Simulation summary

We ran PBEsol on trigonal CaZn₇O₈ (P3m1) (under biaxial strain of +2.25% in the (101̄0) plane, other dimensions fixed) and found that its theoretical energy band gap is 0.93 eV.
We ran r2SCAN on cubic HfAuGa (F4̄3m) (under biaxial strain of +3% in the (001) plane, other dimensions fixed) and found that its theoretical energy band gap is 0.55 eV.
When tetragonal BeMgSnSiP₄ (I4̄) is calculated with HSE06, the theoretical energy band gap is 1.80 eV.
We ran HSE06 on monoclinic K₂ThCu₂S₄ (C2/m) (external pressure of 1.5 GPa) and found that its theoretical energy band gap is 2.01 eV. As measured, K2ThCu2S4 (C2/m) at ambient pressure has a band gap of 2.17 eV (optical measurement).
When half-Heusler TaIrGe (keeping the TaIrSi lattice) is calculated with HSE06, the theoretical energy band gap is 1.63 eV. When unstrained TaIrGe (cubic half-Heusler (LiAlSi-type), F-43m) is measured, the band gap is 1.64 eV (ceramic, 300 K, UV-vis diffuse reflectance).
When tetragonal VCu₃ (I4/mmm) (keeping the VNi₃ lattice) is calculated with r²SCAN+rVV10, the theoretical energy band gap is 0.00 eV.
We ran HSE06 on monoclinic Fr₂Tl₂I₃Br (Pm) and found that its theoretical energy band gap is 3.75 eV.
When rhombohedral Ta₂V₃Mn (R3̄m) is calculated with HISS, the theoretical energy band gap is 0.00 eV.
We ran HSE06 on orthorhombic CaYGaSi (Amm2) and found that its theoretical energy band gap is 0.00 eV.
When orthorhombic Rb₂Al₂SiGe (Amm2) is calculated with HSE06, the theoretical energy band gap is 0.70 eV.
We ran HSE06 on orthorhombic lead(IV) sulfide (Pbcn) and found that its theoretical energy band gap is 1.02 eV.
We ran HSE06+D3(BJ) on Ga3SeS2 (P-1) and found that its theoretical energy band gap is 2.12 eV.